Computed values

formula	symmetry	case	theory	remark	result	measured
NiZnSn2	P-3m1	at 2.5 GPa	PBEsol	-	atomic volume 18 A^3/atom	-
hexagonal lanthanum sesquioxide	P3̄m1, #164	-3% biaxial strain in the (0001) plane	GW (G₀W₀@PBE)	doubtful: the step to a band edge, which was taken from another method's bands, may not hold here	calculated band-gap energy 5.3 eV	unstrained La2O3 (P-3m1): band gap = 6.0 eV
HgAl₃	P6̄m2, #187	-	r²SCAN	-	atomic volume 18 A^3/atom	-
Sr₂TiSnO₆	I4/m, #87	-1.6% uniaxial strain along [100]	MACE-MPA-0 (machine-learned potential)	-	ΔE vs. the undeformed cell 2.243 meV per atom; uniaxial normal stress (compression negative) -3.497 GPa	-
ZrSi₃O₈	Cmmm, #65	on the lattice of GeSi3O8	PBEsol	-	mean distance to the closest neighbouring atom 1.778 Å; mean bond length between the Zr site and its 6 nearest neighbours 1.975 Å	-
PbGe₂Te₃	P3̄m1, #164	-0.5% biaxial strain in the (0001) plane	PET-MAD-S 1.6 (machine-learned potential)	-	atomic volume 29 A^3/atom	-
L10 TaIr	-	-	PBE	-	calculated band-gap energy 0.0 eV	-
L10 CoPt	P4/mmm	-	SCAN	doubtful: it includes the strain energy of another functional's geometry	formation energy per atom -0.2 eV/atom	-
KSn₄P₃O₁₂	R3c, #161	+2.4% biaxial strain in the (0001) plane	PBE	doubtful: the cells may differ in a second way, such as a distortion that only some of them made, so their differences needn't come from the stated change	reciprocal of the direction-averaged inverse hole effective mass 2.322 m₀; ΔE vs. the undeformed cell -0.088 meV per atom; mean in-plane stress σ_∥ (positive = tensile) 0.488 GPa	-
lutetium orthotantalate	P2₁, #4	-	PBEsol	-	lowest ω_opt(Γ) (< 0 if imaginary) 113.5 cm⁻¹	-
Sr₂HfSnO₆	Fm3̄m, #225	-	PBE	-	formation energy per atom -2.8 eV/atom	-
InS	Fm-3m	-	PBE+D3	-	electronic density of states near the Fermi level (within about 0.2 eV) 0.495 states/eV per atom; average electron speed at the Fermi level 7.696 10⁵ m/s; Voigt–Reuss–Hill shear modulus 15.34 GPa; E_Hill 42.44 GPa; elastic constant C11 79.17 GPa; elastic constant C12 51.45 GPa	-
PbFCl-type neodymium oxide chloride	-	-	PBEsol	-	atomic volume 17 A^3/atom	volume = 18.25 Å³/atom (diffraction)
TiTaNbRu₃	Amm2, #38	-	PET-OMAD-S (machine-learned potential)	without LO-TO splitting	highest phonon wavenumber at q = 0 (without LO–TO splitting) 253 cm⁻¹	-
Ti₂Sn₂S₅Se₃	Pm, #6	-2.4% uniaxial strain along [100]	r2SCAN+D3(BJ)	-	atomic volume 22 A^3/atom	-
KCuNbN₂	P4̄m2, #115	on the lattice of KCuVN2	PBE	-	electronic density of states near the Fermi level (within about 0.2 eV) 0.476 states/eV per atom	-
Pb₂SSe	P4mm, #99	-	GW (G₀W₀@PBE)	-	calculated band-gap energy 0.5 eV	PbS0.5Se0.5 (alloy, Fm-3m): band gap = 0.33 eV (300 K)
Hf3Zr5N8	P-6m2	+1.5% uniaxial strain along [0001]	r²SCAN	-	unit-cell edge length a 3.158 Å; lattice parameter c 22.18 Å; density ρ 9.570 g/cm^3; mean distance to the closest neighbouring atom 2.281 Å; shortest Hf–neighbor distance in the first coordination shell 2.267 Å; d_max from Hf to its first coordination shell 2.272 Å	-
Zn₅S₃SeTe	C222, #21	-	Stillinger-Weber (force field)	-	Voigt–Reuss–Hill shear modulus 28.34 GPa; E_Hill 76.10 GPa; maximum phonon frequency at Γ (simulation cell) 451.8 cm⁻¹; energy per atom referenced to the Imm2 atomic arrangement 0.898 meV per atom	-
CuNbO3	C2/m	-	HSE03	-	calculated band-gap energy 2.0 eV	CuNbO3 (phase not stated): band gap = 2.0 eV (approximate)
Li3Mn2Zn3	P4mm	-	PBEsol	doubtful: it includes the strain energy of another functional's geometry	formation energy per atom 0.2 eV/atom	-
C14 TiMn₂	-	-1% biaxial strain in the (0001) plane	PBEsol	-	out-of-plane strain normal to (0001) 0.981 %	-
Hf2Ti2Si3Ge	Pm	-	LAK	-	calculated band-gap energy 0.0 eV	-
Mg₅ZnSe₆	R3, #146	-	GLLB-SC	-	calculated band-gap energy 4.2 eV	-